First-principles data

When RbAgZnO₂ [I4mm, #107] is calculated with N12, the K0 is 38 GPa. When NbIr3 [Pm-3m] (+2% uniaxial strain along [110]) is calculated with PET-MAD-S 1.6 (machine-learned potential), the atomic volume is 15.0 Å³ per atom. In the lab, unstrained NbIr3 (Pm-3m) shows a volume of 14.75 Å³/atom (diffraction). When ZrTaSi [I4/mmm, #139] is calculated with r²SCAN+D3(BJ)-ATM, the atomic volume is 18.0 Å³ per atom. We ran PET-MAD-S 1.6 (machine-learned potential) on Nb₂HfC₃ [Immm, #71] and found that its atomic volume is 11.6 Å³ per atom. We ran PBEsol+SOC on CoNiTe2O2 [P4mm] (-1.2% biaxial strain in the (001) plane) and found that its magnetic moment is 0.12 Bohr magnetons per atom. When CaCu₄In [F4̄3m, #216] (+1.5% [001] uniaxial strain) is calculated with LDA (VWN), the density of electronic states g(E) within roughly 0.2 eV on either side of the Fermi level is 0.474 states/eV per atom. When ZrTaNb₄N₆ [P6̄m2, #187] is calculated with PET-MAD-S 1.6 (machine-learned potential), the stiffness matrix element C44 is 171.9 GPa, the Poisson's ratio from the Hill-averaged bulk and shear moduli is 0.203, the aggregate compressional wave velocity VP is 7.226 km/s, the polycrystalline shear wave velocity is 4.409 km/s and the Debye temperature from elastic constants is 654.2 K. We ran GGA-PBEsol on ScAl₂F₉ [P3̄m1, #164] and found that its shear modulus (VRH average) is 60.97 GPa, its Young's modulus E in the Hill approximation is 155.5 GPa, its max. Γ phonon freq. (computed cell) is 721.4 1/cm, its formation energy referenced to the Pm3̄m phases of AlF₃ and ScF₃ is 2.791 meV/atom, its Poisson's ratio from the Hill-averaged bulk and shear moduli is 0.275 and its aggregate compressional wave velocity VP is 8.321 km/s. We ran WC on Mg₂GeO₄ [Fddd, #70] (remark: doubtful: it includes the strain energy of another functional's geometry) and found that its enthalpy of formation is -2.27 eV atom⁻¹. We ran MACE-MPA-0 (machine-learned potential) on Sc₂AsSe [P4/mmm, #123] and found that its shear modulus (VRH average) is 56.41 GPa, its Young's modulus E in the Hill approximation is 137.6 GPa, its stiffness matrix element C11 is 151.7 GPa, its stiffness matrix element C12 is 71.43 GPa, its stiffness matrix element C13 is 20.92 GPa and its stiffness matrix element C33 is 205.9 GPa. We ran r²SCAN+SOC on TlGa₄AlP₆ [P3m1, #156] and found that its enthalpy of formation is -0.42 eV atom⁻¹. When Sr₂CoZnO₂Se₂ [P3m1, #156] (-0.5% [112̄0] uniaxial strain) is calculated with GGA-PBEsol (remark: not the ground state; doubtful: the k-mesh, or the interpolation on it, may be too coarse), the magnetic moment is 0.37 Bohr magnetons per atom.